{"compound": "CrIr3Rh2", "space_group": "Amm2", "method": "GGA-PBEsol", "density of states within about 0.2 eV of the Fermi energy [states/eV per atom]": 1.001}
{"compound": "SnB2O3F2", "space_group": "P31m", "method": "HSE06", "calculated minimum direct band gap [eV]": 5.903, "shear modulus (VRH average) [GPa]": 45.63, "Young's modulus (Voigt–Reuss–Hill average) [GPa]": 110.2, "c11 [GPa]": 237.9, "c12 [GPa]": 67.06, "c13 [GPa]": 17.94}
{"compound": "Mn3Pt", "space_group": "P-4m2", "system": "+1.6% uniaxial strain along [100]", "method": "SevenNet-0 (machine-learned potential)", "remark": "doubtful", "volume per atom [Å^3/atom]": 13, "measured": "unstrained Mn3Pt (Pm-3m): volume 14.08 Å³/atom (diffraction)"}
{"compound": "PICl6", "space_group": "P-421m", "system": "at 2 GPa", "method": "SevenNet-l3i5+D3(BJ) (machine-learned potential)", "volume per atom [Å^3/atom]": 26}